DFT results

Formula & Space group & Case & Functional & Remark & Result & expt. \\
\hline
hexagonal BaNiO3 & P6_3mc & - & PET-OMat-S (machine-learned potential) & - & volume 13.6 Å³/atom & volume 13.20 Å³/atom (diffraction) \\
orthorhombic RbCuO2 & Cmcm & (100) surface, 12.1-Å-thick slab & LDA+U & doubtful: it includes the strain energy of another functional's geometry & surface energy 0.28 J/m2 & - \\
tetragonal LaNbO4 & - & (101) surface, 4.9-Å-thick slab & hybrid DFT (HSE06) & - & calculated smallest direct gap 5.777 eV & bulk LaNbO4 (monoclinic fergusonite, C2/c): band gap 4.35 eV (powder, UV-vis diffuse reflectance) \\
cubic NaReF6 & Fm-3m & (001) surface, 12.6-Å-thick slab & hybrid DFT (HSE06) & - & magnetic moment 0.25 μB/atom & - \\
orthorhombic Pd2Se3 & Pbcn & (010) surface, 13.0-Å-thick slab & DFT (r2SCAN) & - & mean distance to the nearest neighbour 2.486 Å; distance between the film's outermost nuclei 12.43 Å; shortest distance between two atoms 2.418 Å & - \\
IrRu4Ni3 & P2/m & - & DFT (r2SCAN) & - & density of states within about 0.4 eV of the Fermi level 1.248 states/eV per atom & - \\
TeSe2 & - & two-dimensional (2D) nanosheet & HISS & - & ionization potential 5.93 eV & - \\
orthorhombic Rb3TaSe2Po2 & Fmm2 & (110) surface, 21.2-Å-thick slab & DFT (r2SCAN) & - & ionization potential 4.97 eV & - \\
NiAg8 & I4/mmm & Au substituting for Ag (next to 10 Ag and 2 Ni), 1 in 24 & hybrid DFT (HSE06) & - & density of states within about 0.4 eV of the Fermi level 0.229 states/eV per atom & - \\
trigonal RhCoNiAl3 & P3m1 & - & hybrid DFT (HSE06) & - & density of states within about 0.4 eV of the Fermi level 0.210 states/eV per atom; spin polarisation near the Fermi level 27.83 %; largest spin moment on one atom 1.569 μB & - \\
rhombohedral SrPdNiZn & R3m & (11-20) surface, 4.3-Å-thick slab & DFT (PBEsol) & - & surface energy 1.15 J/m2 & - \\
monoclinic Au7Ag5 & C2/m & - & PET-OMAD-S (machine-learned potential) & - & lowest optical phonon at the zone centre (negative if imaginary) 46.18 cm⁻¹ & - \\
tetragonal BeGeSb2 & I-42d & (110) surface, 8.2-Å-thick slab & MS-B86bl & doubtful: it includes the strain energy of another functional's geometry & surface energy 0.68 J/m2 & - \\
MgAu8Al2 & P-1 & neutral Al-on-Au antisite (13-fold site), 33-atom cell, from the pure elements & hybrid DFT (HSE06) & doubtful: it includes the strain energy of another functional's geometry & formation energy -0.22 eV & - \\
rhombohedral BaLa2Pt & R-3m & (11-20) surface, 6.3-Å-thick slab & HISS & - & density of states within about 0.2 eV of the Fermi level 1.534 states/eV per atom & - \\
monoclinic Co3C2Se2O10 & C2/m & cobalt-site iron (site 1 of 2), 1 of 6 replaced & r²SCAN+rVV10 & - & net spin moment of the cell 19 μB; largest spin moment on one atom 3.531 μB & - \\
orthorhombic SrAuP & Immm & (100) surface, 4.3-Å-thick slab & r²SCAN+SOC & - & electron affinity 3.07 eV & - \\
LaRhSb2 & - & (100) surface slab, about 13 Å thick, orientation given in the ordered crystal's axes, with cerium in place of the outermost lanthanum & DFT (PBEsol) & - & density of states within about 0.2 eV of the Fermi level 1.163 states/eV per atom; spin polarisation near the Fermi level 38.76 %; largest spin moment on one atom 0.592 μB & - \\
Au2Cu8Ge & C2/m & (110) surface, 9.6 Å film & hybrid DFT (HSE06) & doubtful: it includes the strain energy of another functional's geometry & surface energy 1.20 J/m2 & - \\
rhombohedral W4Ni9 & R-3m & - & DFT (r2SCAN) & - & formation energy 0.02 eV/atom & - \\
trigonal Sc19SbGe12 & P312 & - & DFT (r2SCAN) & - & lattice constant a 7.996 Å; lattice constant c 11.70 Å & - \\
triclinic Fe3Al2Si3 & P-1 & iron-site sodium (8-fold site), 1 of 18 replaced & MGGAC & doubtful & net spin moment of the cell 1 μB; largest spin moment on one atom 1.306 μB & - \\
orthorhombic Zr8C5N & Immm & - & PET-OMAD-S (machine-learned potential) & - & bulk modulus 169 GPa & - \\
Y2GaSi2 & P4/mbm & neutral Y vacancy, 30-atom cell, from the pure elements & OFR2 & doubtful: it includes the strain energy of another functional's geometry & formation energy 3.44 eV & - \\
WSnS4 & - & tin-site aluminum in a sheet, 1 of 6 replaced & DFT (r2SCAN) & doubtful: the cells may differ in a second way, such as a distortion that only some of them made, so their differences needn't come from the stated change & work function 5.93 eV & - \\
monoclinic Ir2P3N & P2_1 & - & N12 & - & volume 13.5 Å³/atom & - \\
trigonal Ga3BN2P2 & P3m1 & (11-20) surface, 8.3-Å-thick slab & WC & doubtful: it includes the strain energy of another functional's geometry & surface energy 0.61 J/m2 & - \\
trigonal TiTa2Mo6 & P-31m & (11-20) surface, 7.7-Å-thick slab & r²SCAN+SOC & - & density of states within about 0.2 eV of the Fermi level 0.863 states/eV per atom & - \\
cubic IrNiSi & F-43m & - & DFT (r2SCAN) & - & lattice constant a 5.443 Å; density 11.49 g/cm³; mean distance to the nearest neighbour 2.357 Å; shortest distance between two atoms 2.357 Å & - \\
trigonal Ba3Ti2SnO9 & P-3m1 & neutral oxygen vacancy (next to 2 Ti), supercell of 30 atoms & hybrid DFT (HSE06) & doubtful: the moment doesn't fit the electron count, so bands are partly filled on this k-mesh & calculated widest gap near the Fermi level 2.177 eV; calculated gap between filled and empty levels 0.000 eV; net spin moment of the cell 1.5 μB; largest spin moment on one atom 0.244 μB & - \\
eta-Ta2N3 & - & - & HISS & - & density of states within about 0.4 eV of the Fermi level 0.178 states/eV per atom & - \\
CoNi3 & Imm2 & (100) surface, 6.1 Å film & DFT (r2SCAN) & - & magnetic moment 1.07 μB/atom & - \\